Computed values

At the PET-OMat-S (machine-learned potential) level, InMnRh2 (P4/mmm) shows a cell volume per atom of 15.5 A^3/atom.

At the GGA-PBEsol level, AlPt2Ti (P4/mmm) (biaxial ε∥ = -3%, (001) plane) shows a cell volume per atom of 14.2 A^3/atom.

According to PET-MAD-S 1.6 (machine-learned potential), Ca2OPo (P4/nmm) has a cell volume per atom of 23.7 A^3/atom.

At the HSE06+D3 level, C6F4I2 (P2_1/c) (pressure: 0.5 GPa) shows a cell volume per atom of 17.7 A^3/atom. In the lab, C6F4I2 (P21/c) at ambient pressure shows a volume of 17.39 Å³/atom (180 K, diffraction).

According to SevenNet-0+D3(BJ) (machine-learned potential), Ga4AlAs3Sb2 (Imm2) has a cell volume per atom of 25.0 A^3/atom.

At the rev-vdW-DF2 level, gamma-gallium selenide (+2.4% [1-100] uniaxial strain) shows a cell volume per atom of 25.2 A^3/atom. In the lab, unstrained GaSe (P63/mmc) shows a volume of 24.24 Å³/atom (diffraction).

At the MS2 level, La2LuScO6 (P-6m2) shows a cell volume per atom of 19.2 A^3/atom.

According to r2SCAN+rVV10, NbV5W4 (P4/mmm) has a cell volume per atom of 14.5 A^3/atom.

According to PET-OMat-S (machine-learned potential), Al7Cu4Ir (Cmm2) (pressure: 16 GPa) has a cell volume per atom of 13.0 A^3/atom.

According to GGA-PBEsol, AlCu2InS2Se2 (P1) (pressure: 3 GPa) has a cell volume per atom of 20.2 A^3/atom.

At the PET-OMAD-S+D3(BJ) (machine-learned potential) level, AuCl3 (gold(III) chloride) (P2_1/c) (pressure: 4 GPa) shows a cell volume per atom of 20.3 A^3/atom. In experiments on AuCl3 (P21/c) at ambient pressure, the volume is 26.81 Å³/atom (diffraction).

According to vdW-DF-cx, SiF4 (silicon tetrafluoride) (C2/c) has a cell volume per atom of 12.4 A^3/atom. Experimentally, SiF4 (I-43m) has a volume of 15.83 Å³/atom (diffraction).

At the TM level, LaO6SbSn (P-31m) shows a cell volume per atom of 14.5 A^3/atom.

At the HSE06+D3(BJ) level, C10H6As4O4 (Fmmm) (biaxial ε∥ = +1.2%, (001) plane) shows a cell volume per atom of 14.7 A^3/atom.

At the HSE06+D3 level, C22H24S2 (P-1) (pressure: 1.5 GPa) shows a cell volume per atom of 8.4 A^3/atom. When C22H24S2 (P-1) at ambient pressure is measured, the volume is 9.79 Å³/atom (300 K, diffraction).

At the HSE level, Ca2O8SeW (P2/c) (+0.75% [100] uniaxial strain) shows a cell volume per atom of 12.9 A^3/atom.

According to MACE-MPA-0 (machine-learned potential), CoCsCuS2 (I-4m2) has a cell volume per atom of 21.6 A^3/atom.

According to PET-OMat-S (machine-learned potential), Cd2Hg2SeTe3 (Cm) has a cell volume per atom of 35.1 A^3/atom.

According to PET-OMAD-S (machine-learned potential), Sc8Cd3Ag (C2/m) has a cell volume per atom of 21.8 A^3/atom.

According to GGA-PBEsol, Ag2Ga2MgY2 (P-1) (ordered C2/m structure) has a cell volume per atom of 20.6 A^3/atom.

According to r²SCAN, In3PSb2 (P4/mmm) has a cell volume per atom of 24.8 A^3/atom.

According to r²SCAN, Pb3Au2Hg2Sb4 (P-3m1) has a cell volume per atom of 28.5 A^3/atom.

At the r²SCAN level, CaCuSb (P6_3/mmc) shows a cell volume per atom of 23.5 A^3/atom. Experimentally, it has a volume of 23.29 Å³/atom (diffraction).

According to GGA-PBEsol, tetragonal zircon bismuth vanadate (I4_1/amd) (biaxial ε∥ = -2.4%, (001) plane) has a cell volume per atom of 13.8 A^3/atom. In experiments on unstrained BiVO4 (I41/amd), the volume is 14.63 Å³/atom (diffraction).

According to SevenNet-0 (machine-learned potential), FeMgSc2 (P4/mmm) (biaxial ε∥ = +2%, (001) plane) has a cell volume per atom of 19.8 A^3/atom.

At the PET-MAD-S 1.6 (machine-learned potential) level, Au4Ca3Sc (P4/mmm) (biaxial ε∥ = -3%, (001) plane) shows a cell volume per atom of 21.8 A^3/atom.

At the r²SCAN level, Bi2NaO6Ta (R3) (R3 chemical order, 46% hetero-pairs) shows a cell volume per atom of 14.6 A^3/atom.

At the MACE-MPA-0 (machine-learned potential) level, Gd2Ni2In (P4/mbm) shows a cell volume per atom of 20.6 A^3/atom.

According to GGA-PBEsol, Hg2SiTe4 (Aem2) has a cell volume per atom of 31.4 A^3/atom.

According to PET-OMat-S (machine-learned potential), B4PtV3 (Pmmm) has a cell volume per atom of 9.5 A^3/atom.

At the GGA-PBEsol level, AlCsS2 (C2/c) (-1.5% [010] uniaxial strain) shows a cell volume per atom of 29.8 A^3/atom.

According to EAM (force field), CoNi5Pt2 (I4/mmm) (-1.5% [001] uniaxial strain) has a cell volume per atom of 11.6 A^3/atom.